DFT results

formula; symmetry; system; theory; remark; result; expt.
NaCaFe2Si4O12; P1; -; r2SCAN+U; -; K_0 117 GPa; -
W2B (ditungsten boride); I4/mcm; (001) face; r2SCAN meta-GGA; -; vacuum work function 5.02 eV; -
Sc6Ga2O; Fm-3m; -; r2SCAN meta-GGA; -; "crystallographic density D_x 4.21 g/cc; energy relative to competing phases 47 meV/atom; cohesive energy per atom 4.68 eV per atom; electronic density of states at the Fermi level N(E_F) 0.73 per eV per atom"; -
Ra2GaSbS5(010) slab; Pnma; -; r2SCAN+rVV10; -; surface energy per unit area 0.51 J/m2; -
full-Heusler Co2FeGa(110) slab; -; -; r2SCAN meta-GGA; -; surface energy per unit area 2.23 J/m2; -
AgZn2GaS4; I-42m; -; r2SCAN meta-GGA; the crystal is unstable; decomposition energy for release of solid S 0.64 eV per S atom; -
LaCoAl4; Pmma; -; r2SCAN meta-GGA; -; average volume per atom 18.1 Å³/atom; volume = 18.40 Å³/atom (diffraction)
half-Heusler NbRuSb; F-43m; -; r2SCAN meta-GGA; -; "elastic shear modulus 73 GPa; E 194 GPa"; -
NaInO2 (sodium indate); R-3m; -; r2SCAN meta-GGA; -; average volume per atom 12.3 Å³/atom; -
Na3Au3Sb2; R-3m; -; r2SCAN+rVV10; -; E_f -0.39 eV per atom; -
MnSn4; I4/mmm; -; r2SCAN+DMFT at 600 K with a fixed double counting; -; spectral weight on magnetic ions normalised to the total at the poorer edge of the DMFT energy gap, assigned 0 if there is no gap or a broad band sets it 0.00 %; -
NiRh6Ga5; Immm; -; r2SCAN meta-GGA; -; "crystallographic density D_x 10.64 g/cc; energy relative to competing phases -9 meV/atom; cohesive energy per atom 4.94 eV per atom; electronic density of states at the Fermi level N(E_F) 0.26 per eV per atom"; -